DFT results

crystal; space group; experiment; theory; remark; formation enthalpy [eV per atom]
In2Ga2AlP4As; Cm; -; DFT-LDA; doubtful: it includes the strain energy of another functional's geometry; -0.33
MoReS3Se; Pm; -; r²SCAN+D3(BJ); -; -0.67
CdZn2S2Se; I-4m2; -; GGA-PBEsol; -; -0.70
Hf3Zr2TiC3N3; P31m; -; PET-OMAD-S (machine-learned potential); -; -1.31
FeBiI; Pmn21; -; GGA-PBEsol; -; 0.08
Si2CGe; Pmn21; -; r²SCAN; doubtful: it includes the strain energy of another functional's geometry; 0.15
Li2TaNbO6; R3; -; PW91; -; -2.67
CuSn4; Ccce; -; GGA-PBEsol; -; -0.02
tetragonal WSi2; I4/mmm; formation enthalpy -22.168 kcal/mol (298 K); MACE-MPA-0 (machine-learned potential); -; -0.37
beta-silicon nitride; -; formation enthalpy -828 kJ/mol (powder, 298.15 K, fluorine combustion calorimetry); rev-vdW-DF2; doubtful: it includes the strain energy of another functional's geometry; -1.23
CdZn5S3Se3; Cm; -; PBE+D3; doubtful: it includes the strain energy of another functional's geometry; -0.74
Li2HfWO6; R3; -; revPBE; doubtful: it includes the strain energy of another functional's geometry; -2.42